Formula; Space group; Case; Method; Result; observed
WRu; P-6m2; -; DFT (PBEsol); lowest optical phonon frequency at Γ (imaginary shown as negative) 121.9 cm⁻¹; -
B2 NiZn; -; uniaxially strained by -3.6% along [001]; DFT (PBE); lowest optical phonon frequency at Γ (imaginary shown as negative) 228.5 cm⁻¹; -
LiO4I; I41/a; -; SevenNet-0 (machine-learned potential); lowest optical phonon frequency at Γ (imaginary shown as negative) 46.65 cm⁻¹; -
rhombohedral Hf₆TiC₇; R-3m; -; SevenNet-0 (machine-learned potential); lowest optical phonon frequency at Γ (imaginary shown as negative) 58.55 cm⁻¹; -
tetragonal LuOBiS₂; P4/nmm; -; r2SCAN+D3(BJ); lowest optical phonon frequency at Γ (imaginary shown as negative) 24.74 cm⁻¹; -
rhombohedral ScAlGa₂N₄; R3m; -; MACE-MPA-0 (machine-learned potential); lowest optical phonon frequency at Γ (imaginary shown as negative) 99.29 cm⁻¹; -
Pb2TiSnO6; Fm-3m; -; DFT (PBE); "lowest optical phonon frequency at Γ (imaginary shown as negative) -132.0 cm⁻¹; average high-frequency dielectric constant 7.102; orientationally averaged refractive index in the long-wavelength limit 2.665; optical anisotropy Δn (ne − no) 0.000"; -
HgAlInTe2Se2; C2; -; DFT (PBE); lowest optical phonon frequency at Γ (imaginary shown as negative) 35.01 cm⁻¹; -
trigonal GeTaCSn; P3m1; -; DFT (PBE); lowest optical phonon frequency at Γ (imaginary shown as negative) 59.60 cm⁻¹; -
hexagonal NbS₂; P6₃/mmc; -; PBE+D3(BJ); lowest optical phonon frequency at Γ (imaginary shown as negative) 39.06 cm⁻¹; -
cubic K₂SbNbO₆; Fm-3m; -; DFT (PBEsol); "lowest optical phonon frequency at Γ (imaginary shown as negative) 142.1 cm⁻¹; average high-frequency dielectric constant 4.848; orientationally averaged refractive index in the long-wavelength limit 2.202; optical anisotropy Δn (ne − no) 0.000"; -
monoclinic ZrPt₂NiSi₄; Pm; -; PET-OMat-S (machine-learned potential); lowest optical phonon frequency at Γ (imaginary shown as negative) 61.67 cm⁻¹; -
hexagonal MoPb₂; P6₂22; -; DFT (r2SCAN); lowest optical phonon frequency at Γ (imaginary shown as negative) 46.41 cm⁻¹; -
tetragonal Pb₂HfSnO₆; P4/m; -; SevenNet-0 (machine-learned potential); lowest optical phonon frequency at Γ (imaginary shown as negative) -73.43 cm⁻¹; -
rhombohedral Co₃NiGeSi₃; R3; -; GFN1-xTB (tight binding); lowest optical phonon frequency at Γ (imaginary shown as negative) 113.3 cm⁻¹; -
hexagonal Ag₃Br₂I; P-6m2; -; SevenNet-0 (machine-learned potential); lowest optical phonon frequency at Γ (imaginary shown as negative) -30.62 cm⁻¹; -
trigonal HfGeSn₃S₅Se₅; P3m1; -; PET-OMat-S+D3(BJ) (machine-learned potential); lowest optical phonon frequency at Γ (imaginary shown as negative) 12.47 cm⁻¹; -
CuAu-I ordered InGaAs₂; -; uniaxially strained by +3% along [110]; PET-MAD-S 1.6 (machine-learned potential); lowest optical phonon frequency at Γ (imaginary shown as negative) 67.64 cm⁻¹; -
wurtzite AlSb; P63mc; -; DFT (PBE); lowest optical phonon frequency at Γ (imaginary shown as negative) 47.37 cm⁻¹; -
LaAgOS; P3m1; -1.6% biaxial strain in the (0001) plane; PET-OMat-S (machine-learned potential); lowest optical phonon frequency at Γ (imaginary shown as negative) 31.79 cm⁻¹; -
delafossite CuInO₂; R-3m; uniaxially strained by -1% along [0001]; PET-OMat-S+D3(BJ) (machine-learned potential); lowest optical phonon frequency at Γ (imaginary shown as negative) 127.1 cm⁻¹; -
elpasolite (K₂NaAlF₆); -; -2% equibiaxial strain in (111); DFT (r2SCAN); "lowest optical phonon frequency at Γ (imaginary shown as negative) 58.91 cm⁻¹; average high-frequency dielectric constant 1.962; orientationally averaged refractive index in the long-wavelength limit 1.401; optical anisotropy Δn (ne − no) 0.000"; unstrained K2NaAlF6 (Fm-3m): refractive index 1.376 (at 589 nm)
orthorhombic SiSn; Pmma; -1.5% equibiaxial strain in (001); PET-MAD-S 1.6 (machine-learned potential); lowest optical phonon frequency at Γ (imaginary shown as negative) 75.62 cm⁻¹; -
tetragonal CaPbHf₂O₆; P4/mmm; -; DFT (PBE); lowest optical phonon frequency at Γ (imaginary shown as negative) -142.2 cm⁻¹; -
tetragonal Sr₂PbNbO₆; P4/mmm; -; WC; lowest optical phonon frequency at Γ (imaginary shown as negative) -201.4 cm⁻¹; -
monoclinic AgCu₃Ni₂Sn₂; Pm; -; SevenNet-l3i5 (machine-learned potential); lowest optical phonon frequency at Γ (imaginary shown as negative) 45.98 cm⁻¹; -
tetragonal HfTiO₄; P-4m2; same cell size and shape as HfSnO₄; SevenNet-0 (machine-learned potential); lowest optical phonon frequency at Γ (imaginary shown as negative) -123.5 cm⁻¹; -
hexagonal Ru₃Rh; P-6m2; -1.5% equibiaxial strain in (0001); PET-MAD-S 1.6 (machine-learned potential); lowest optical phonon frequency at Γ (imaginary shown as negative) 118.4 cm⁻¹; -
cubic perovskite CsCdCl₃; -; -; DFT (PBEsol); "lowest optical phonon frequency at Γ (imaginary shown as negative) 50.09 cm⁻¹; average high-frequency dielectric constant 3.570; orientationally averaged refractive index in the long-wavelength limit 1.889; optical anisotropy Δn (ne − no) 0.000"; CsCdCl3 (P63/mmc): refractive index 1.75 (at 589 nm, along c, grain immersion in white light)
tetragonal In₂PSb; P-4m2; -; DFT (PBEsol); lowest optical phonon frequency at Γ (imaginary shown as negative) 44.20 cm⁻¹; -
hexagonal ZrSiC₂; P6₃mc; -; DFT (r2SCAN); lowest optical phonon frequency at Γ (imaginary shown as negative) 49.56 cm⁻¹; -
orthorhombic TaNbCN; Pmm2; +2.4% equibiaxial strain in (010); PET-OMat-S (machine-learned potential); lowest optical phonon frequency at Γ (imaginary shown as negative) 155.6 cm⁻¹; -